Ga2InP3 (Cmc21), (110) surface, 11.6 Å thick
functional: HSE06@PBE
calculated band-gap energy: 2.24 eV

epsilon-InSe (P-6m2), isolated sheet, 3-layer
functional: LDA
ionisation energy: 5.69 eV

MoW (Cmmm), (010) surface, 9.0 Å thick
functional: PBE
γ_surf: 3.07 J/m^2

ZnGaInO4 (Imma), neutral Zn antisite on the In site (Zn_In), 28-atom host supercell
functional: r2SCAN+D4
total spin magnetic moment of the cell: 1 Bohr magnetons
maximum site-projected spin moment: 0.130 Bohr magnetons

cubic Laves phase Al2Sr, neutral Al vacancy (V_Al), 48-atom supercell, Sr-rich conditions
functional: MACE-MPA-0 (machine-learned potential)
E_form: 0.86 eV

RhLiF6 (R-3), Mo substituting for Rh (Mo_Rh), 1 of 4 replaced
functional: PBE
total spin magnetic moment of the cell: 5.007 Bohr magnetons
maximum site-projected spin moment: 1.026 Bohr magnetons

TaAgS3 (Cmcm), Nb substituting for Ta (Nb_Ta), 1 of 6 replaced
functional: MACE-MPA-0 (machine-learned potential)
ΔE_sub: 0.12 eV

Sn3SiGe4 (P-43m)
functional: GFN1-xTB (tight binding)
cell volume per atom: 26.7 Å3/atom

WGeSi (I4mm), (100) surface, 4.9 Å film
functional: r2SCAN+SOC
work function φ: 4.90 eV

V4GaS8 (F-43m), (001) surface, 9.7 Å film
functional: PBE
average nearest-neighbor distance ⟨d_NN⟩: 2.303 Å
extent of the slab's atomic coordinates along the surface normal: 7.679 Å
shortest interatomic distance: 2.222 Å

corundum-type Ti2O3 (R-3c), (0001) surface, 9.3 Å thick
functional: PBE
remark: doubtful: it includes the strain energy of another functional's geometry
γ_surf: 1.70 J/m^2

W12NbTa (Cmmm)
functional: PET-OMAD-S (machine-learned potential)
polycrystalline shear wave velocity: 2.402 km s⁻¹
Debye temperature from elastic constants: 318.5 K

Hf2GeSiO8 (C2/m)
functional: PBEsol
effective mass of electrons: 0.38 m_0

GeSi5 (Imm2), (100) surface, 7.8 Å film, hydrogen-capped
functional: PBE
surface formation energy with respect to the bulk and H2 molecules: 0.137 J/m^2

AlBaBO3F2 (P-62c), La substituting for Ba (La_Ba), 25% La doping
functional: r2SCAN
total spin magnetic moment of the cell: 1 Bohr magnetons
maximum site-projected spin moment: 0.594 Bohr magnetons

AlB2-type ScB2 (P6/mmm), (11-20) surface, 9.4 Å thick
functional: PBEsol
work function φ: 3.78 eV
experiment: work function 5 eV (single crystal, (11-20) face, synchrotron X-ray photoemission)

PdCo2, slab cut parallel to the (110) plane, around 7 Å thick, {100} surface in the parent cubic setting, substitutional Ag on the outermost Pd sites
functional: PBEsol
work function φ: 4.76 eV

Cu3AuOS (R3m)
functional: PBE
cell volume per atom: 17.6 Å3/atom

NiCoIrSi6 (Imm2), (100) surface, 3.8 Å thick
functional: PBEsol
average DOS within approximately ±0.2 eV of the Fermi level: 0.525 states/eV per atom

ZrSiC2 (P63mc), (11-20) surface, 8.2 Å thick
functional: PET-OMAD-S (machine-learned potential)
remark: doubtful: the cells may differ in a second way, such as a distortion that only some of them made, so their differences needn't come from the stated change
γ_surf: 1.13 J/m^2

K2Sb2ZrS6 (P-3), neutral Sb vacancy, 33-atom cell, from the pure elements
functional: r2SCAN
remark: doubtful: it includes the strain energy of another functional's geometry
E_form: 2.40 eV

Li2NbBiO6 (R-3), (11-20) surface, 10.5 Å film
functional: PBEsol
calculated band-gap energy: 0.78 eV

anti-bixbyite Mg3P2
functional: revTPSS
remark: doubtful: it includes the strain energy of another functional's geometry
E_form: -0.71 eV/atom
experiment: formation enthalpy -464.6 kJ/mol (298 K, relative to white phosphorus)

Ga4CaO7 (C2/c)
functional: MACE-MPA-0+D3(BJ) (machine-learned potential)
E_form: -2.31 eV/atom